Computed values

Within MACE-MPA-0 (machine-learned potential), ordered SrS0.2Se0.8 (#139) is found to have a bulk modulus B of 43 GPa.
Within PBEsol, Mg3CdTe3S (#160) is found to have a volume of 30.6 Å3/atom.
the Ca-Rh-Al compound Ca2Rh3Al (#166) was studied in LAK, where its calculated band gap equals 0.00 eV.
the cadmium tin selenide CdSnSe2 (#123) was studied in PET-OMAD-S (machine-learned potential), where its speed of sound (shear waves, polycrystal) equals 1.947 km s⁻¹ and its θD from elastic constants equals 224.5 K.
Within LDA, YMoB4 (P6/mmm) is found to have a volume of 9.6 Å3/atom. In experiments on YMoB4 (Pbam), the volume is 10.51 Å³/atom (diffraction).
ZrGeC2 (#156) (cell parameters taken from ZrSiC2) was studied in PBEsol, where its calculated min. direct gap equals 1.064 eV.
Within vdW-DF-C09, Mo2S3Se (Pm) is found to have a volume of 18.1 Å3/atom.
Within SCAN+rVV10, MgCdSc8Zr2 (I4/mmm) is found to have a mean density of states in a window of roughly ±0.4 eV centred on EF of 1.336 states/eV per atom.